DFT results

At the HSE06 hybrid DFT level, the neutral Mo_Se defect (site 1 of 4) in MoTaS2Se2 in No. 156 (36-atom cell) shows a mean density of states in a window of roughly ±0.4 eV centred on EF of 0.378 states/eV per atom.
According to HSE06 hybrid DFT, the neutral V_P defect (next to 1 Al and 3 In) in Al3InP3As in No. 160 (32-atom cell, from the pure elements) (remark: doubtful: it includes the strain energy of another functional's geometry) has a formation energy E_f of 2.73 eV.
According to optB88-vdW, the neutral La_Cd defect in CdLaCsTe3 in No. 63 (36-atom cell) has a net magnetic moment of the simulation cell (spin only) of 1 μ_B and a largest single-site spin moment (m_max) of 0.323 μ_B.
At the HSE06 hybrid DFT level, the (110) face of Heusler AlNi2Hf in No. 225 (8.5 Å film) shows a calculated electronic band gap of 0.00 eV. In experiments on bulk AlNi2Hf (Fm-3m), the band gap is 0 eV (a metal, no gap).
According to HSE06 hybrid DFT, In3Al2PSb4 in R3m (remark: doubtful: it includes the strain energy of another functional's geometry) has a formation enthalpy of -0.25 eV/atom.
According to HSE06 hybrid DFT, a neutral Pt vacancy (site 3 of 4) in Ti2Pt9In in P4/mmm (24-atom cell) has a mean density of states in a window of roughly ±0.4 eV centred on EF of 0.348 states/eV per atom.
At the optPBE-vdW level, a (001) film of Y3AlSe2 (about 13 Å thick (on the ordered crystal's own axes)) shows an electron work function of 3.09 eV.
According to r2SCAN+rVV10, the (110) surface of TiRhCoZn in F-43m (10.4 Å film) has a mean density of states in a window of roughly ±0.2 eV centred on EF of 0.593 states/eV per atom.
According to DFT (PBEsol), Pd5Ir in No. 187 has a C33 of 335.6 GPa, a C44 of 41.72 GPa, a ν_VRH of 0.382, a longitudinal wave speed cL in a polycrystal of 4.692 km s⁻¹, a S-wave velocity of the polycrystalline material of 2.049 km s⁻¹ and a Debye temperature ΘD from the average sound velocity of 282.4 K.
At the DFT (PBEsol) level, Ti substituting for Cr in PdCr2Te4 in I41/amd (1 in 8) shows a ΔE_sub of -1.30 eV.
At the r2SCAN meta-GGA level, Ir3Ru2NiBa3Sb2As4 in No. 1 shows a mean bond length at the Sb site for 4-fold coordination of 2.587 Å.
According to r2SCAN meta-GGA, the Ti_Hf defect in Zr7Hf2 in No. 189 (1 in 6) has a mean density of states in a window of roughly ±0.4 eV centred on EF of 1.042 states/eV per atom.
According to HSE06 hybrid DFT, the Ta_Sc defect (site 2 of 3) in Zn4Sc3La in No. 123 (1 in 12) has a mean density of states in a window of roughly ±0.4 eV centred on EF of 0.615 states/eV per atom.
According to HSE06 hybrid DFT, RhPd4 in C2/m has a calculated electronic band gap of 0.00 eV.
According to HSE06 hybrid DFT, the (001) face of ZnCu6Au5 in No. 71 (17.7 Å film) has an electron work function of 4.65 eV.
According to DFT (PBEsol), Hg3Se2Te in Cc has a compression modulus of 48 GPa.